Formula, Symmetry, Case, Method, Remark, Result, experiment
K2SnBr6, P21/c, "-1.5% biaxial strain in the (001) plane, other dimensions held", r2SCAN+rVV10, doubtful, mh* (harmonic average over directions) 3.159 m_0, -
tetragonal RuO2, I41/amd, -, DFT (PBEsol), -, calculated density 6.229 g/cm³; nearest-neighbor distance averaged over all atoms 1.960 Å; a 3.807 Å; lattice parameter c 9.793 Å; d_min(Ru–any atom) 1.960 Å, "RuO2 (rutile, P42/mnm): density 6.97 g/cm³"
orthorhombic ZrGeO4, Cmmm, -, DFT (PBE), -, theoretical minimum direct energy gap 1.298 eV, -
cubic Ba2YNbO6, Fm-3m, -, r2SCAN meta-GGA, -, theoretical band gap 3.52 eV, "band gap 3.8 eV (powder, diffuse reflectance)"
WSSe, Pm, -3.6% biaxial strain in the (001) plane, r2SCAN+D3(BJ)-ATM, -, min. optical phonon freq. at Γ (imag. as negative) 22.11 cm^-1, -
monoclinic GaVC2, Cm, +3% biaxial strain parallel to (001), DFT (PBEsol), -, volume 12.2 A^3/atom, -
2H-SiC, P63mc, -1% axial strain in the [0001] direction, DFT (PBE), -, a 3.094 Å; lattice parameter c 5.023 Å; calculated density 3.197 g/cm³; nearest-neighbor distance averaged over all atoms 1.890 Å; smallest first-neighbour distance of carbon 1.890 Å; largest C–ligand distance in the first coordination shell 1.894 Å, "unstrained SiC (2H wurtzite, P63mc): density 3.2 g/cm³ (single crystal, X-ray density, X-ray diffraction); unstrained SiC (α, hexagonal, P63mc): a = 3.082, c = 5.039 Å"
orthorhombic Sb2Se3, Pnma, +1.5% axial strain in the [010] direction, HSE06@PBE, -, theoretical minimum direct energy gap 1.214 eV, "unstrained Sb2Se3 (orthorhombic, Pnma): smallest direct gap 1.17 eV (298 K)"